First-principles data

HSE06+D3 run on rhombohedral P in R-3m, #166, uniaxial strain ∥ [0001]: -1.2% finished: calculated band gap = 3.68 eV; vs observed: unstrained P (black phosphorus (orthorhombic), Cmce): band gap = 0.33 eV (4.4 K, scanning tunneling spectroscopy)
DFT-HSE06 run on tetragonal RbAgBr3 in I4/m, #87, [100] axis strained by +3%, remaining dimensions unchanged finished: calculated band gap = 0.00 eV
WC run on tetragonal ScPb2TaO6 in I4/m, #87 finished: calculated band gap = 2.27 eV
HSE06+D3 run on CO2 in Pbcn, at 4 GPa finished: calculated band gap = 8.58 eV
MVS run on tetragonal OsO4 in I-42m, #121 finished: calculated band gap = 3.78 eV
DFT-HSE06 run on trigonal CaPb2S3 in P-3m1, #164 finished: calculated band gap = 1.68 eV
r2SCAN+rVV10 run on Ge2H2Cl4 in P21/c, on the lattice of Si2H2Cl4 finished: calculated band gap = 4.49 eV
HSEsol run on tetragonal LaSe2 in P4/nmm, #129 finished: calculated band gap = 0.00 eV; vs observed: LaSe2 (P21/c): band gap = 1.06 eV (film, optical transmission)
DFT-PBEsol run on orthorhombic Zr2N2Te in Immm, #71 finished: calculated band gap = 0.23 eV
DD-r2SCANH run on C2H7N3S2 in P-1, at 3 GPa (remark: doubtful: the cell may not be fully relaxed) finished: calculated band gap = 3.01 eV
r2SCANh run on tetragonal NS2 in P42nm, #102, 8 GPa finished: calculated band gap = 1.49 eV
optPBE-vdW run on monoclinic KRuO3 in P21/c, #14 finished: calculated band gap = 0.22 eV
DFT-PBEsol run on cubic Sc2Pt6B in Fm-3m, #225, in the unit cell of Sc2Ni6B finished: calculated band gap = 0.00 eV
vdW-DF2 run on tetragonal YAu4Ag2 in I4/mmm, #139, +2% biaxial strain parallel to (001), zero out-of-plane strain finished: calculated band gap = 0.00 eV
rVV10 run on orthorhombic Rb2SnSb2 in Ibam, #72 finished: calculated band gap = 0.53 eV
HISS run on orthorhombic Pd7AgCuSn3 in Imm2, #44, in the unit cell of Ni7AgCuSn3 finished: calculated band gap = 0.00 eV
PBE0 run on B1 YN, [001] axis strained by +2%, remaining dimensions unchanged finished: calculated band gap = 1.75 eV; vs observed: unstrained YN (Fm-3m): band gap = 1.5 eV
DFT-HSE06 run on rhombohedral YPd4Cu2Ga in R-3m, #166 finished: calculated band gap = 0.00 eV
PBEsol+DMFT run on monoclinic NbMn2Te6 in C2/m, #12 finished: calculated band gap = 0.00 eV
HSE06+D3 run on ZrSn2S6 in P-31c finished: calculated band gap = 1.60 eV
DFT-PBEsol run on rhombohedral SnB2VO6 in R-3, #148, uniaxial strain ∥ [0001]: -0.8% finished: calculated band gap = 0.00 eV
HSE12 run on kesterite Cu2ZnGeTe4 finished: calculated band gap = 0.80 eV
HISS run on WCo2 in C2/m, at 3 GPa finished: calculated band gap = 0.00 eV
DFT-HSE06 run on monoclinic Al2Ga3N3As2 in C2, #5, (001) biaxial strain, ε = +1.5% finished: calculated band gap = 1.96 eV